DFT results

zirconium trisulfide (space group P21/m)
functional: r2SCAN+rVV10
calculated direct band gap: 1.54 eV
observed: smallest direct gap = 2.57 eV (ZrSe3 type, single crystal, E perpendicular to b, optical absorption)

Mg2GeSe4 (space group I-42m)
functional: r2SCAN+rVV10
E_f: -0.93 eV per atom

HgPtRb2 (space group Fm-3m)
functional: DFT (r2SCAN)
volume per atom: 33.2 Å³ per atom

Sr2HoOsO6 (space group I4/m)
functional: DFT (r2SCAN)
remark: 4f moments left out
maximum atomic magnetic moment μ_max: 1.36 μB
saturation magnetisation μ_0M_s: 0.00 T
ferromagnetic stabilization energy relative to the lowest competing magnetic order: -61 meV per magnetic atom

LuOCl (space group R-3m)
functional: an optimally tuned hybrid with spin-orbit coupling
calculated band gap E_g: 7.88 eV

Be2SrN2 (space group I4/mcm)
functional: DFT-PBE
G-modulus: 67.6 GPa
Young's modulus E: 167 GPa

MnTl4S3 (space group P-3m1)
functional: DFT (r2SCAN)
calculated density: 7.25 g cm⁻³
formation energy with respect to competing phases: 39 meV atom⁻¹
cohesive energy per atom: 3.12 eV per atom

NaMnO4 (space group C2/m)
functional: DFT-PBE
E_f: -1.48 eV per atom

Li7Mn2O9 (space group Cm)
functional: r2SCAN+U
calculated band gap E_g: 0.00 eV

Fe2O5C (space group Cc)
functional: DFT-PBE
maximum atomic magnetic moment μ_max: 3.23 μB
saturation magnetisation μ_0M_s: 0.00 T
ferromagnetic stabilization energy relative to the lowest competing magnetic order: -548 meV per magnetic atom

KCrP2S7 (space group C2)
functional: DFT (r2SCAN)
volume per atom: 24.0 Å³ per atom
observed: volume = 23.16 Å³/atom (diffraction)

Li2KBN2 (space group I4/mmm)
functional: DFT-PBE
E_f: -0.72 eV per atom

VMn3O6 (space group C2)
functional: r2SCAN+U
E_f: -2.11 eV per atom

Fe2Ir (space group Cmcm)
functional: DFT (r2SCAN)
volume per atom: 13.0 Å³ per atom

Ni2In-type FeMnGe
functional: DFT-PBE
volume per atom: 12.6 Å³ per atom

RhCa2H5 (space group P4/nmm)
functional: DFT (r2SCAN)
volume per atom: 11.7 Å³ per atom

AgGdLi8 (space group C2/m)
functional: DFT (r2SCAN)
volume per atom: 21.3 Å³ per atom

thallium perrhenate (space group I41/amd)
functional: hybrid DFT (HSE06)
calculated band gap E_g: 4.30 eV

FeBaO3 (space group Cmcm)
functional: r2SCAN+U
calculated band gap E_g: 0.87 eV

imiterite HgAg2S2, no spin
functional: DFT (r2SCAN)
G-modulus: 13 GPa
Young's modulus E: 37 GPa

CsAgCl2 (space group P4/nmm)
functional: DFT (r2SCAN)
calculated direct band gap: 3.14 eV

RuMnAs (space group Ima2)
functional: DFT (r2SCAN)
volume per atom: 14.7 Å³ per atom
observed: RuMnAs (P-62m): volume = 14.76 Å³/atom (diffraction)

NiFeP (space group F-43m), no spin
functional: DFT (r2SCAN)
calculated density: 7.09 g cm⁻³
cohesive energy per atom: 4.59 eV per atom
DOS at E_F: 0.573 per eV per atom

LuLi3O3 (space group P21/c)
functional: HSEsol
volume per atom: 9.8 Å³ per atom

SnBe2Ba2O6 (space group R-3m)
functional: DD-r2SCANH with spin-orbit coupling
calculated band gap E_g: 6.15 eV

barium chloroiodide (space group P63/mmc)
functional: HSE06+D3
E_f: -2.46 eV per atom

MnSrCl4 (space group I41/a)
functional: r2SCAN+U+rVV10
maximum atomic magnetic moment μ_max: 4.38 μB
saturation magnetisation μ_0M_s: 0.00 T
ferromagnetic stabilization energy relative to the lowest competing magnetic order: -2 meV per magnetic atom

SnSr3Se4 (space group Fmm2)
functional: a fit to the RPA's screening (on r2SCAN's bands)
screening wavenumber: 1.17 Å⁻¹

MnRbO2 (space group P-62c)
functional: DFT (r2SCAN)
remark: the magnetic order is undecided
maximum atomic magnetic moment μ_max: 3.20 μB
saturation magnetisation μ_0M_s: 0.54 T
spin polarization ratio at the Fermi energy (absolute value): 100 %

Sn2Ag2Se3 (space group R-3m)
functional: DFT-PBE
magnetization M: 0.00 μB per atom

YAl2Si2 (space group P4/mmm)
functional: DFT (r2SCAN)
magnetization M: 0.00 μB per atom

BSF (space group P3m1)
functional: r2SCAN+rVV10
remark: without LO-TO splitting
maximum zone-center phonon frequency (no LO-TO splitting): 1238 1/cm